First-principles data

When antiperovskite Sc3InC is calculated with DFT-PBEsol, the bulk modulus is 106 GPa.
When B1 PbS is calculated with DFT-PBE, the bulk modulus is 55 GPa. When it is measured, the bulk modulus is 59.33 GPa (rock salt, single crystal, from stiffness constants).
We ran PET-OMat-S (machine-learned potential) on Mn2SiO4 [Fd-3m] (remark: not the ground state) and found that its bulk modulus is 161 GPa. As measured, Mn2SiO4 (Pnma) has a bulk modulus of 129.8 GPa (single crystal, 295 K, Brillouin spectroscopy).
When In2GaAs3 [P3m1] is calculated with DFT-r2SCAN, the bulk modulus is 61 GPa.
When In2Ga3ScN6 [P3m1] is calculated with PET-OMAD-S (machine-learned potential), the bulk modulus is 152 GPa.
When SnSi9C2 [Cm] is calculated with PET-OMat-S (machine-learned potential), the bulk modulus is 99 GPa.
We ran GFN1-xTB (tight binding) on Al2PAs [P3m1] and found that its bulk modulus is 69 GPa.
When cubic LaH2 is calculated with DFT (LDA), the bulk modulus is 70 GPa. Experimentally, it has a bulk modulus of 66.7 GPa (at room temperature, by high-pressure x-ray diffraction).
We ran DFT-PBEsol on GaAl2Bi3 [P3m1] and found that its bulk modulus is 43 GPa.
We ran MACE-MPA-0 (machine-learned potential) on Co7GeSi [P3m1] and found that its bulk modulus is 223 GPa.
When Hg2SSe [R-3m] is calculated with DFT-PBE, the bulk modulus is 61 GPa.
We ran PBE+D3 on wurtzite CdSe [P63mc] and found that its bulk modulus is 49 GPa. Measurements on CdSe (P63mc) find a bulk modulus of 53 GPa (wurtzite).
When Mg3ZnO4 [R-3m] is calculated with rigid-ion Morse (force field), the bulk modulus is 173 GPa.
When LaAl2N3 [P-3m1] is calculated with DFT-PBEsol, the bulk modulus is 171 GPa.
We ran PET-MAD-S 1.6 (machine-learned potential) on TiW2NbSi4 [Pmm2] (remark: doubtful: it relaxed to a cell whose proportions differ from the given one's by over 8%) and found that its bulk modulus is 163 GPa.
When SnGe4C [P3m1] is calculated with DFT-PBE, the bulk modulus is 57 GPa.